Simulation summary

revPBE predicts that Sn<sub>2</sub>TiZrBa<sub>4</sub>O<sub>12</sub> (#139) (+2% biaxial strain in the (100) plane) has an electron band mass of 0.30 m_0. PBEsol gives ordered In<sub>0.75</sub>Ga<sub>0.25</sub>Te (#97) (+4.5% biaxial strain in the (001) plane, other dimensions held) a hole effective mass (harmonic mean over directions) of 0.453 m_0. MS2 predicts that ordered CoGe<sub>0.25</sub>Si<sub>0.75</sub> (#146) (remark: doubtful: it includes the strain energy of another functional's geometry) has a ΔE<sub>f</sub> of -0.39 eV per atom. MACE-MPA-0 (machine-learned potential) gives Ga<sub>2</sub>ZrSc (#47) (-2% biaxial strain in the (001) plane) a strain energy of 7.744 meV per atom and an average in-plane stress (σ<sub>xx</sub> + σ<sub>yy</sub>)/2 (tensile > 0) of -3.209 GPa. In the lab, SiO2 (P42/mnm) shows an optical gap of 8.75 eV (single crystal, 290 K, optical absorption threshold). PBE predicts that fluorite-type SiO2 (Fm-3m) has a calculated minimum direct band gap of 2.010 eV. PBEsol gives Ni<sub>3</sub>Sb (#221) a DOS within ~0.2 eV of E<sub>F</sub> of 0.875 states/eV per atom, an avg. Fermi velocity v<sub>F</sub> of 2.666 10⁵ m/s, a Voigt–Reuss–Hill shear modulus of 70.45 GPa, an E<sub>Hill</sub> of 188.3 GPa, a C<sub>11</sub> of 274.0 GPa and a C<sub>12</sub> of 150.2 GPa. PBEsol gives BiAuCs<sub>2</sub>Br<sub>6</sub> (#123) (at 4 GPa) a V/N of 31.9 Å^3/atom. PBE gives ordered In<sub>0.5</sub>Al<sub>0.5</sub>Sb (#115) a calculated minimum direct band gap of 0.553 eV. PBE+D3(BJ) gives MoWS<sub>2</sub>Se<sub>2</sub> (#6) (-0.5% biaxial strain in the (001) plane) a distance from Mo to its farthest first-shell neighbor of 2.527 Å and an out-of-plane strain normal to (001) of 0.191 %. rSCAN gives BiSe (Fm-3m) (at 2 GPa) a DOS within ~0.2 eV of E<sub>F</sub> of 0.729 states/eV per atom and an avg. Fermi velocity v<sub>F</sub> of 10.28 10⁵ m/s. MACE-MPA-0 (machine-learned potential) gives AlYLa<sub>2</sub>O<sub>6</sub> (#123) a V/N of 13.6 Å^3/atom. r2SCAN+D3(BJ) gives HfZrS4 (P-1) a density ρ of 4.909 g/cm^3, a mean nearest-neighbor separation of 2.538 Å, a length of lattice vector a of 6.891 Å, a b-axis length of 7.296 Å and a unit-cell parameter c of 11.27 Å.